{"compound": "Si clathrate VIII", "system": "+3.6% uniaxial deformation along [001]", "method": "PW91", "calculated E_gap [eV]": 1.2, "experimental value": "unstrained Si (adamantine, Fd-3m): band gap 1.12 eV (300 K)"}
{"compound": "In3GaBi4", "space_group": "Pmm2", "system": "-2.4% biaxial strain in the (100) plane", "method": "DFT (PBEsol)", "calculated E_gap [eV]": 0.0}
{"compound": "ellisite (Tl3AsS3)", "space_group": "R3m", "system": "at a pressure of 2 GPa", "method": "r2SCAN meta-GGA", "calculated E_gap [eV]": 1.1}
{"compound": "CoPt2Si6", "space_group": "Immm", "method": "LDA (VWN)", "calculated E_gap [eV]": 0.0}
{"compound": "Ti5Nb", "space_group": "Pmmm", "system": "(010) in-plane biaxial strain of +1.2%", "method": "DFT (PBE)", "calculated E_gap [eV]": 0.0}
{"compound": "Zr2HF", "space_group": "P-4m2", "system": "at 6 GPa", "method": "DFT (PBE)", "calculated E_gap [eV]": 0.0}
{"compound": "ZnSiO3", "space_group": "Imm2", "system": "(010) in-plane biaxial strain of -2%", "method": "DFT (PBEsol)", "calculated E_gap [eV]": 2.6}
{"compound": "CaMgAsBr", "space_group": "Pmm2", "system": "at 1 GPa", "method": "GW (G0W0 from LDA)", "calculated E_gap [eV]": 1.8}
{"compound": "ZrPtS4", "space_group": "P2/m", "method": "vdW-DF-cx", "calculated E_gap [eV]": 0.5}
{"compound": "ordered Ge0.5Si0.5O2", "space_group": "Cmmm", "system": "+2.4% [001] uniaxial strain, lateral dimensions fixed", "method": "revPBE", "calculated E_gap [eV]": 2.8}
{"compound": "Sn2Pt2S4Te3Se", "system": "2D sheet", "method": "revPBE", "remark": "doubtful: the gap is so narrow that the bands may be crossed or inverted", "calculated E_gap [eV]": 0.0}
{"compound": "NaCl-type MoN", "method": "revTPSS", "calculated E_gap [eV]": 0.0, "experimental value": "band gap 0 eV (B1, a metal, no gap)"}
{"compound": "CaF2", "space_group": "Fm-3m", "method": "DFT-LDA", "calculated E_gap [eV]": 7.4, "experimental value": "band gap 12.0 eV"}
{"compound": "alpha-MnSe", "method": "PBE+U", "remark": "not the ground state", "calculated E_gap [eV]": 0.2, "experimental value": "band gap 2.5 eV (NaCl type)"}
{"compound": "B1 SrTe", "method": "HSE06@PBE", "calculated E_gap [eV]": 2.4, "experimental value": "smallest direct gap 3.6 eV (optical spectroscopy)"}
{"compound": "FePdNi2", "space_group": "R3m", "system": "-1% uniaxial strain along [0001]", "method": "WC", "calculated E_gap [eV]": 0.0}
{"compound": "Zr2P2ClBr", "system": "2D sheet, -2% in-plane biaxial strain", "method": "DFT (PBE)", "calculated E_gap [eV]": 0.0}
{"compound": "CoNi4Si10", "space_group": "R-3m", "system": "-2.25% uniaxial deformation along [0001]", "method": "WC", "calculated E_gap [eV]": 0.0}
{"compound": "Sr2ScNbO6", "space_group": "Pmm2", "method": "DFT (PBE)", "calculated E_gap [eV]": 1.4}
{"compound": "ordered Ga0.5Al0.5N", "space_group": "P3m1", "system": "50% unlike-species pairs, P3m1 ordering", "method": "HSE06 hybrid DFT", "calculated E_gap [eV]": 4.2}
{"compound": "PtCu2", "space_group": "Fm-3m", "method": "SCAN", "calculated E_gap [eV]": 0.0}
{"compound": "InAl2As2Bi", "space_group": "P3m1", "method": "HSE06+D3(BJ)", "calculated E_gap [eV]": 0.0}
{"compound": "Hg2ZnTe3", "space_group": "P3m1", "method": "PBE+D3(BJ)", "calculated E_gap [eV]": 0.0}
{"compound": "Ge", "system": "at a pressure of 8 GPa", "method": "DFT (PBE)", "calculated E_gap [eV]": 0.3}
{"compound": "diamond (C)", "method": "DFT (PBE)", "calculated E_gap [eV]": 4.1, "experimental value": "band gap 5.5 eV (diamond)"}
{"compound": "PtPdSi2", "space_group": "Pmn21", "system": "-1.5% uniaxial deformation along [100]", "method": "r2SCAN meta-GGA", "calculated E_gap [eV]": 0.0}
{"compound": "EuSnN2", "space_group": "P3m1", "system": "+1.6% biaxial strain in the (0001) plane", "method": "r2SCAN meta-GGA", "calculated E_gap [eV]": 0.0}
{"compound": "WMoSe2Te2", "space_group": "P3m1", "system": "(0001) in-plane biaxial strain of -1%", "method": "HSE06 hybrid DFT", "remark": "doubtful: the k-points may have missed a band edge, or a crossing of bands", "calculated E_gap [eV]": 1.1}
{"compound": "KCl", "system": "(001) in-plane biaxial strain of -2.4%", "method": "GW (G0W0 from PBE)", "calculated E_gap [eV]": 8.0, "experimental value": "unstrained KCl (Fm-3m): band gap 8.5 eV"}
{"compound": "ScYO3", "space_group": "R-3c", "method": "r2SCAN meta-GGA", "calculated E_gap [eV]": 4.1, "experimental value": "ScYO3 (phase not stated): band gap 5.8 eV (film, co-sputtered on Ge)"}
{"compound": "ordered PbS0.6Se0.4", "space_group": "R-3m", "system": "(0001) in-plane biaxial strain of +1.5%", "method": "RPBE", "calculated E_gap [eV]": 0.5}
{"compound": "InGaAl2O6", "space_group": "Cm", "system": "+1.5% uniaxial deformation along [001]", "method": "HSE06@PBE", "calculated E_gap [eV]": 4.5}